Calculated properties

At the OFR2 level, Sr₂NH (strontium nitride hydride) [Fd-3m, #227] (in the Sr₂NF lattice) shows a harmonic mean of the directional hole effective masses of 4.124 m_e.
At the r2SCAN level, MnO₂ (manganese(IV) oxide) [I4/m, #87] (remark: not the ground state) shows a harmonic mean of the directional hole effective masses of 3.173 m_e and a largest atomic spin magnetic moment of 2.879 μ_B. When MnO2 (P42/mnm) is measured, the ordered moment is 2.34 μB (for Mn).
According to r2SCAN-L, Mg₆Te₅Se [C2/m, #12] (+2.4% [001]/[010] shear strain) has a harmonic mean of the directional hole effective masses of 0.387 m_e.
At the PBEsol level, Al₇P₆Sb [Cm, #8] (uniaxially strained by +1.5% along [010]) shows a harmonic mean of the directional hole effective masses of 0.361 m_e, an energy relative to the unstrained structure of 1.660 meV per atom and a uniaxial stress (tension positive) of 1.672 GPa.
At the WC level, Al₄InP₂Sb₃ [Imm2, #44] (uniaxially strained by -0.75% along [001]) shows a harmonic mean of the directional hole effective masses of 0.195 m_e.
According to r2SCAN+D3(BJ), RbCuC2 [P4/mmm] has a harmonic mean of the directional hole effective masses of 0.986 m_e.
At the r2SCAN level, AlGaP₂Te₄Se₄ [P1, #1] (uniaxially strained by +0.5% along [100]) (remark: doubtful) shows a harmonic mean of the directional hole effective masses of 0.552 m_e.
At the HLE16 level, LiCuZnHfS₄ [P222, #16] (uniaxially strained by -1% along [010]) shows a harmonic mean of the directional hole effective masses of 2.240 m_e.
At the r2SCAN level, α-silver gallate (remark: doubtful) shows a harmonic mean of the directional hole effective masses of 0.710 m_e.
According to PBEsol, PbAu2SiSe4 [I222] (on the lattice of BaAu2SiSe4) (remark: doubtful: the gap is so narrow that the bands may be inverted) has a harmonic mean of the directional hole effective masses of 0.308 m_e.
According to r2SCAN, Ga₄SiC₄ [P6₃mc, #186] ((0001) plane strained biaxially by +1.5%) has a harmonic mean of the directional hole effective masses of 0.466 m_e and a ⟨σ∥⟩ (tension positive) of 6.433 GPa.
At the r2SCAN level, ZrSnPt2S8 [C2/m] (on the lattice of TiSnPt2S8) (remark: doubtful) shows a harmonic mean of the directional hole effective masses of 0.837 m_e.